DFT results

| Compound | Space group | Case | Functional | Remark | Result | lab value |
|---|---|---|---|---|---|---|
| LiY2AuO2Te2 | P-4m2 | +2.4% uniaxial strain along [100], other dimensions held | PET-OMat-S (machine-learned potential) | - | energy relative to the unstrained cell 4.715 meV/atom; uniaxial stress, positive in tension 2.961 GPa | - |
| Cu2SiS2Se | Imm2, No. 44 | - | PET-MAD-S 1.6 (machine-learned potential) | - | lowest optical phonon at the zone centre (negative if imaginary) 69.90 cm⁻¹; mean lattice thermal conductivity at 300 K 3.827 W/(m K); mean lattice thermal conductivity at 300 K with a single isotope of each element 3.864 W/(m K) | - |
| Hf2ZrTiN4 | Pmmm, No. 47 | - | vdW-DF-cx | - | density of states within about 0.2 eV of the Fermi level 0.354 states/eV per atom | - |
| In3AuP4 | I-42m, No. 121 | - | PET-OMAD-S (machine-learned potential) | doubtful: the cell is unstable against strain in DFT | shear modulus (Hill average) 11.41 GPa; Young's modulus (Hill average) 32.46 GPa; elastic constant C11 76.85 GPa; elastic constant C12 68.01 GPa; elastic constant C13 64.95 GPa; elastic constant C33 81.97 GPa | - |
| CoAl2 | I4/mmm, No. 139 | - | r2SCAN meta-GGA | - | density of states within about 0.2 eV of the Fermi level 0.506 states/eV per atom; mean Fermi velocity 3.083 10⁵ m/s; shear modulus (Hill average) 74.14 GPa; Young's modulus (Hill average) 192.5 GPa; elastic constant C11 193.9 GPa; elastic constant C12 165.8 GPa | - |
| InGaAsP | P-4m2 | - | DFT (PBEsol) | - | volume 23.9 Å³ per atom | - |
| Na2PdO3 | C2/m, No. 12 | - | SevenNet-0 (machine-learned potential) | - | volume 11.5 Å³ per atom | - |
| copper chromium diselenide (CuCrSe2) | R3m, No. 160 | - | HSE06 hybrid DFT | without LO-TO splitting | top optical phonon 300 cm⁻¹ | - |
| CaCu2SiTe4 | I-42m, No. 121 | - | DFT (PBEsol) | without LO-TO splitting | top optical phonon 353 cm⁻¹ | - |
| CoPt2Cu | C2/m, No. 12 | - | PBEsol+DMFT | - | calculated band gap 0.00 eV | - |
| Hf2TaWS4Se4 | C2/m, No. 12 | - | rVV10 | without LO-TO splitting | top optical phonon 320 cm⁻¹ | - |
| rhodium (Rh) | P63/mmc, No. 194 | biaxially strained by +2% in the (0001) plane, cell otherwise fixed | GFN1-xTB (tight binding) | - | energy relative to the unstrained cell 16.81 meV/atom; mean in-plane stress, positive in tension 7.368 GPa | - |
| Ca6AgAuAl4 | I4/mmm, No. 139 | - | SOGGA | - | density of states within about 0.4 eV of the Fermi level 0.539 states/eV per atom | - |
| ScSb2Se2S2Br | C2/m | -2% uniaxial strain along [010] | DD-r2SCANH | - | calculated smallest direct gap 2.224 eV | - |
| Ba2CuZn | R3m, No. 160 | - | r2SCAN+D3(BJ) | - | volume 36.8 Å³ per atom | - |
| Mg4Bi2O | I4/mmm | - | HSE06 hybrid DFT | - | calculated smallest direct gap 1.062 eV; shear modulus (Hill average) 29.98 GPa; Young's modulus (Hill average) 77.10 GPa; elastic constant C11 101.7 GPa; elastic constant C12 25.18 GPa; elastic constant C13 45.87 GPa | - |
| zinc-blende ZnTe | - | - | r2SCAN meta-GGA | - | mean lattice thermal conductivity at 300 K 19.84 W/(m K); mean lattice thermal conductivity at 300 K with a single isotope of each element 20.78 W/(m K) | thermal conductivity = 18 W/(m K) (300 K) |
| LaRhAl4Si2 | P4/mmm | - | DFT-LDA | - | volume 17.5 Å³ per atom | - |
| LaMnSbO6 | P312 | -3% biaxial strain in the (10-10) plane | MACE-MPA-0 (machine-learned potential) | - | energy relative to the unstrained cell 16.14 meV/atom; mean in-plane stress, positive in tension -6.436 GPa | - |
| dimagnesium carbide (Mg2C) | Fm-3m, No. 225 | +0.75% (110) biaxial strain | B3LYP | - | calculated smallest direct gap 2.763 eV | - |
| Cd3Hg3Se2Te4 | Cm, No. 8 | - | HSE06 hybrid DFT | - | calculated smallest direct gap 0.629 eV | - |
| Ba3Ti2O6 | I4/mmm, No. 139 | - | MS-B86bl | - | density of states within about 0.4 eV of the Fermi level 0.368 states/eV per atom | - |
| LiRuBi2O6 | R3, No. 146 | - | r2SCAN meta-GGA | not the ground state | elastic constant C44 35.82 GPa; largest spin moment on one atom 1.685 μB; Poisson's ratio (Hill average) 0.298; longitudinal speed of sound in a polycrystal 3.875 km/s; transverse speed of sound in a polycrystal 2.077 km/s; elastic Debye temperature 297.0 K | - |
| ZnPI | Cmcm, No. 63 | - | DFT-LDA | - | energy of formation -0.51 eV per atom | - |